{"compound": "orthorhombic Li2SiO3", "space_group": "C2221", "method": "hybrid DFT (HSE06)", "calculated band gap [eV]": 7.32}
{"compound": "Mn2SnS4", "space_group": "Cmmm", "method": "hybrid DFT (HSE06)", "calculated band gap [eV]": 1.35}
{"compound": "ZrO2", "space_group": "P21/m", "method": "DFT (PBE)", "calculated band gap [eV]": 4.21, "experiment": "ZrO2 (P21/c): band gap = 5.3 eV"}
{"compound": "ZnAs2O4", "space_group": "P42/mbc", "method": "DD-r2SCANH with spin-orbit coupling", "calculated band gap [eV]": 5.24}
{"compound": "triclinic PdBeF6", "space_group": "P-1", "method": "r2SCAN+rVV10", "calculated band gap [eV]": 1.69}
{"compound": "orthorhombic Bi2InTl2Cs3", "space_group": "Cmcm", "method": "DFT (PBE)", "calculated band gap [eV]": 0.64}
{"compound": "orthorhombic PdLi2O2", "space_group": "Immm", "method": "hybrid DFT (HSE06)", "calculated band gap [eV]": 3.21}
{"compound": "Cs2AlF7", "space_group": "Cmmm", "method": "DFT (r2SCAN)", "calculated band gap [eV]": 2.49}
{"compound": "trigonal ZrTe3I2O18", "space_group": "P-3", "method": "hybrid DFT (HSE06)", "calculated band gap [eV]": 2.66}
{"compound": "hexagonal AlTaTiB6", "space_group": "P-6m2", "method": "DFT (PBE)", "calculated band gap [eV]": 0.00}
{"compound": "rhombohedral PbBaF6", "space_group": "R-3m", "method": "r2SCAN0", "calculated band gap [eV]": 6.93}
{"compound": "rhombohedral LuTlTe2", "space_group": "R-3m", "method": "hybrid DFT (HSE06)", "calculated band gap [eV]": 0.96}